Simulation summary

PET-OMAD-S (machine-learned potential) run on tetragonal PbCsBr3 (I4/mcm, No. 140) finished: formation energy = -1.4 eV atom⁻¹
r²SCAN run on trigonal SnMoSi (P3_212, No. 153) finished: formation energy = 0.1 eV atom⁻¹
PBE+D3(BJ) run on monoclinic Ta2PdS4Te2 (Cm, No. 8) finished: formation energy = -0.7 eV atom⁻¹
PBE run on orthorhombic LaSb2 (Cmce, No. 64) finished: formation energy = -0.9 eV atom⁻¹; vs experiment: formation enthalpy -276 kJ/mol (300 K, direct-reaction isoperibol calorimetry)
MACE-MPA-0 (machine-learned potential) run on hexagonal FeMoB (P-62m, No. 189) finished: formation energy = -0.3 eV atom⁻¹
PBE+D3(BJ) run on orthorhombic WNbSe4 (Pmmn, No. 59), two-dimensional crystal, 1L nanosheet finished: formation energy = -0.6 eV atom⁻¹
PBE+D3 run on monoclinic ordered BiSbS0.5Te1.5Se (Pm, No. 6) (remark: doubtful: it includes the strain energy of another functional's geometry) finished: formation energy = -0.3 eV atom⁻¹
PBEsol run on cubic HfCa2GeO6 (Fm-3m, No. 225) finished: formation energy = -2.9 eV atom⁻¹
LDA run on LaCoSi (P4/nmm) (remark: doubtful: it includes the strain energy of another functional's geometry) finished: formation energy = -0.7 eV atom⁻¹
PET-OMAD-S+D3(BJ) (machine-learned potential) run on monoclinic ordered Zr0.5Ti0.5Se0.5S2.5 (Pm, No. 6) finished: formation energy = -1.3 eV atom⁻¹
SCAN run on trigonal GaBSb2 (P3m1, No. 156) (remark: doubtful: it includes the strain energy of another functional's geometry) finished: formation energy = 0.3 eV atom⁻¹
PET-OMat-S (machine-learned potential) run on Ga4Sb3As (P-43m) finished: formation energy = -0.2 eV atom⁻¹
PBE+D3(BJ) run on rhombohedral ScSbSeTe2 (R3m, No. 160), two-dimensional crystal, 1L nanosheet finished: formation energy = -0.7 eV atom⁻¹
PBE run on monoclinic ordered Sn0.25Si0.75O2 (P2/m, No. 10) finished: formation energy = -2.2 eV atom⁻¹
PBE run on tetragonal AlNiCoTi (P4mm, No. 99) finished: formation energy = -0.5 eV atom⁻¹
SCAN run on GeBiSbTe4, sheet (remark: doubtful: it includes the strain energy of another functional's geometry) finished: formation energy = -0.1 eV atom⁻¹
PET-OMAD-S (machine-learned potential) run on rhombohedral NbHfCN (R3m, No. 160) finished: formation energy = -1.3 eV atom⁻¹
PET-OMat-S (machine-learned potential) run on cubic Cu2Ni (Fm-3m, No. 225) finished: formation energy = 0.4 eV atom⁻¹
LDA run on yellow TlI (remark: doubtful: it includes the strain energy of another functional's geometry) finished: formation energy = -0.8 eV atom⁻¹; vs experiment: formation enthalpy -29.7 kcal/mol (298 K)
rev-vdW-DF2 run on trigonal Sc2Ge2Se5 (P-3m1, No. 164), two-dimensional crystal, 1L nanosheet finished: formation energy = -1.0 eV atom⁻¹
PBE run on cubic ordered Ba0.25Sr0.75SnO3 (Im-3m, No. 229) finished: formation energy = -2.0 eV atom⁻¹
PBE run on Ru2GaP (P21) finished: formation energy = -0.4 eV atom⁻¹
PBEsol run on greenockite (CdS) (remark: doubtful: it includes the strain energy of another functional's geometry) finished: formation energy = -0.6 eV atom⁻¹; vs experiment: formation enthalpy -149.6 kJ/mol, or -0.7753 eV/atom (greenockite, 298.15 K)
r2SCAN+rVV10 run on monoclinic SnMo2TiS8 (C2/m, No. 12) (remark: doubtful: it includes the strain energy of another functional's geometry) finished: formation energy = -0.9 eV atom⁻¹